DFT results

Compound	Space group	System	Method	Result	measured
cubic SrVO₃	Pm-3m, #221	-	PBEsol	DOS near EF (about ±0.4 eV) 0.317 states/eV per atom; Hill shear modulus 119.3 GPa; E_VRH 298.8 GPa; elastic constant C11 356.1 GPa; elastic constant C12 123.0 GPa; elastic constant C44 121.2 GPa	shear modulus = 90 GPa, Young's modulus = 224 GPa
AuCrTe₂	P-3m1, #164	-	PBEsol	net magnetization 0.8 μB/atom	-
NaFeAs	P4/nmm	-	PBEsol	average volume per atom 17 Å³/atom	-
Sc₃Y₂N₅	Immm, #71	-	HSE06	calculated direct band gap 1.492 eV	-
α-Sn	Fd-3m, #227	-	r2SCAN	average volume per atom 35 Å³/atom	volume = 34.19 Å³/atom (diffraction)
TiMoPt₃Co₃	P-4m2, #115	keeping the TiMoRu₃Co₃ lattice	PBEsol	net magnetization 0.1 μB/atom	-
ordered GaTe₀.₅Se₀.₅	-	nanosheet, uniaxially strained by +4.5% along a shortest lattice vector	PBE	mean nearest-neighbour (NN) spacing 2.539 Å; z_max − z_min of the atomic positions 4.857 Å; shortest Te–neighbor distance in the first coordination shell 2.662 Å; maximum distance from Te to its first-shell neighbors 2.688 Å; in-plane transverse strain -1.023 %	-
ReTiMo₂Te₈	Pmm2, #25	shear strain of +1.12% between the [100] and [010] directions	rVV10	DOS near EF (about ±0.4 eV) 0.603 states/eV per atom; elastic strain energy 0.379 meV/atom; shear stress component 0.177 GPa	-
Sn₂GeC	P-4m2, #115	(001) in-plane biaxial strain of -2%	r2SCAN	strain perpendicular to the (001) plane 1.764 %	-
CdTaO₃	Pm-3m, #221	-	PBEsol	DOS near EF (about ±0.2 eV) 0.373 states/eV per atom	-
ordered Si₀.₅Ge₀.₅O₂	P2₁/c, #14	(001) in-plane biaxial strain of +2.25%	r2SCAN	calculated E_gap 3.6 eV	-
α-BiFeO₃	-	P = 8 GPa	PBE	net magnetization 0.0 μB/atom	BiFeO3 (perovskite): saturation moment per atom = 0.01 μB (in a saturating field, 5 K, weak ferromagnetism of canted antiferromagnet, epitaxial film, SQUID magnetometry)
GaInO₃	R3c, #161	(0001) in-plane biaxial strain of +1.5%	HSE06@PBE	calculated direct band gap 2.832 eV	unstrained GaInO3 (β-Ga2O3 type, C2/m): band gap = 3.3 eV (approximate)
InSe	-	nanosheet	PBEsol	lowest zone-center optical phonon frequency (negative if imaginary) 36.55 1/cm	-
BiSbTe₃	C2, #5	-	HSE06	calculated E_gap 0.7 eV	-
γ-Nb₄N₃	-	-	PBEsol	a-axis length 4.358 Å; cell parameter along the c axis 8.580 Å; D_calc 8.428 g/cm^3; mean nearest-neighbour (NN) spacing 2.155 Å	a = 4.382, c = 8.632 Å (tetragonal ordered); NbN0.75 (alloy, tetragonal, I4/mmm): density = 8.32 g/cm³ (300 K, 42.9 at.% N)